Computed values

- Al₅Co₃PtIr (P4mm, #99): GGA-PBEsol ΔE_f -0.75 eV/atom
- Cd4Sn2S3Te3 (P3m1): GGA-PBEsol ΔE_f -0.35 eV/atom
- LaSb2 (P4/nmm): GGA-PBEsol ΔE_f -0.81 eV/atom [observed: LaSb2 (Cmce): formation enthalpy = -276 kJ/mol (300 K, direct-reaction isoperibol calorimetry)]
- Zn₄Sc₃ (I4/mmm, #139): GGA-PBEsol ΔE_f -0.22 eV/atom
- scrutinyite-type SnO₂: r²SCAN ΔE_f -1.89 eV/atom [observed: SnO2 (tetragonal, P42/mnm): formation enthalpy = -580.7 kJ/mol, or -2.006 eV/atom (298 K)]
- GaRuLa₃ (Fmmm, #69): SCAN+rVV10 (remark: doubtful: it includes the strain energy of another functional's geometry) ΔE_f -0.46 eV/atom
- AlLuC (Cmcm, #63): GGA-PBEsol ΔE_f -0.49 eV/atom
- SnPb₅S₅Se (Pm, #6): r²SCAN (remark: doubtful: it includes the strain energy of another functional's geometry) ΔE_f -0.62 eV/atom
- Al2Ga2N2PAs (Amm2), Amm2 order with 50% unlike pairs: MACE-MPA-0 (machine-learned potential) (remark: doubtful: it relaxed to a cell whose proportions differ from the given one's by over 8%) ΔE_f -0.48 eV/atom
- Zr4B2SbS (P-6m2): HSE ΔE_f -1.10 eV/atom
- MoPtTe4 (P-6m2): r2SCAN+rVV10 ΔE_f -0.17 eV/atom
- Sn₃V₂S₆Se₄ (P3m1, #156): SCAN+rVV10 (remark: doubtful: it includes the strain energy of another functional's geometry) ΔE_f -0.59 eV/atom
- CrP₂ (P6₃/mmc, #194): HSE ΔE_f -0.03 eV/atom
- Ni₇Rh (Fm3̄m, #225): GGA-PBEsol ΔE_f 0.03 eV/atom
- Tl₂SrBaI₆ (R3, #146): mBEEF ΔE_f -1.58 eV/atom
- Cu₅MnP (P4/mmm, #123): HSE (remark: doubtful: it includes the strain energy of another functional's geometry) ΔE_f 0.01 eV/atom